Q: What does PBE0 give for inverse spinel Fe2TiO4 (space group No. 74)?
A: The V/N is 11.1 Å^3/atom.
In experiments on Fe2TiO4 (Fd-3m), the volume is 11.14 Å³/atom (diffraction).

Task: estimate the r2SCAN+rVV10 result for CdCr2Se4 spinel.
Answer: V/N 22.2 Å^3/atom
Measurements on it find a volume of 22.07 Å³/atom (diffraction).

Q: What does HSEsol give for jamesonite (Pb4FeSb6S14)?
A: The V/N is 23.7 Å^3/atom.
In the lab, it shows a volume of 23.81 Å³/atom (diffraction).

Task: estimate the hybrid DFT (HSE06) result for α-TeO2.
Answer: V/N 15.2 Å^3/atom
As measured, it has a volume of 14.70 Å³/atom (diffraction).

Task: estimate the DFT (PBE) result for spinel CdCr2S4.
Answer: V/N 19.6 Å^3/atom
In the lab, it shows a volume of 19.05 Å³/atom (diffraction).

Q: What does HSEsol give for chalcopyrite AgFeSe2?
A: The V/N is 23.6 Å^3/atom.

Q: What does rev-vdW-DF2 give for wurtz-stannite Li2CdGeS4?
A: The V/N is 21.3 Å^3/atom.
Experiment gives it a volume of 21.10 Å³/atom (296 K, diffraction).

Task: estimate the r2SCAN0 result for orthorhombic LaAl (space group No. 63).
Answer: V/N 26.6 Å^3/atom

Q: What does hybrid DFT (HSE06) give for orthorhombic Cs2CuNbSe4 (space group No. 70)?
A: The V/N is 35.1 Å^3/atom.
Measurements on it find a volume of 33.39 Å³/atom (293 K, diffraction).

Task: estimate the hybrid DFT (HSE06) result for cubic GaP.
Answer: V/N 20.4 Å^3/atom
In the lab, GaP (F-43m) shows a volume of 20.24 Å³/atom (diffraction).

Q: What does MS2 give for tetragonal Na3WO4Cl (space group No. 129)?
A: The V/N is 16.4 Å^3/atom.
In experiments on it, the volume is 16.83 Å³/atom (293 K, diffraction).

Task: estimate the revPBE result for rhombohedral InF3 (space group No. 167).
Answer: V/N 17.5 Å^3/atom
Measurements on InF3 (R-3c) find a volume of 15.19 Å³/atom (diffraction).

Q: What does PBE+D3 give for marcasite-type OsP2 (space group No. 58)?
A: The V/N is 14.6 Å^3/atom.
Experimentally, OsP2 (Pnnm) has a volume of 14.64 Å³/atom (diffraction).

Q: What does hybrid DFT (HSE06) give for zabuyelite (Li2CO3)?
A: The V/N is 9.8 Å^3/atom.
In the lab, it shows a volume of 9.74 Å³/atom (diffraction).

Q: What does r2SCAN+rVV10 give for cubic RhSb3 (space group No. 204)?
A: The V/N is 24.9 Å^3/atom.
As measured, it has a volume of 24.59 Å³/atom (diffraction).

Q: What does DFT (r2SCAN) give for tetragonal HgF (space group No. 139)?
A: The V/N is 18.5 Å^3/atom.
Measurements on it find a volume of 18.25 Å³/atom (diffraction).

Q: What does PET-MAD (a learned potential that was trained on r2SCAN), at its own relaxed structure and not DFT's give for MnP-type PdGe (space group Pnma)?
A: The V/N is 16.2 Å^3/atom.
In the lab, PdGe (Pnma) shows a volume of 15.75 Å³/atom (diffraction).

Task: estimate the OFR2 result for Tl3PS4 (space group Pnma).
Answer: V/N 26.5 Å^3/atom
In experiments on it, the volume is 26.53 Å³/atom (diffraction).

Task: estimate the r2SCANh result for orthorhombic GdPd (space group No. 63).
Answer: V/N 22.9 Å^3/atom
In experiments on it, the volume is 22.41 Å³/atom (diffraction).

Task: estimate the BEEF-vdW result for Heusler Ru2MnSi (space group Fm-3m).
Answer: V/N 13.0 Å^3/atom

Q: What does BLYP give for thenardite (Na2SO4)?
A: The V/N is 13.5 Å^3/atom.
In experiments on it, the volume is 12.67 Å³/atom (diffraction).

Q: What does PBE+D3 give for orthorhombic Ir2S3 (space group No. 60)?
A: The V/N is 15.6 Å^3/atom.

Task: estimate the DFT (PBEsol) result for tetragonal CdSiP2 (space group No. 122).
Answer: V/N 20.9 Å^3/atom

Q: What does rev-vdW-DF2 give for rhombohedral Ca2N (space group No. 166)?
A: The V/N is 23.3 Å^3/atom.
When it is measured, the volume is 24.02 Å³/atom (298 K, diffraction).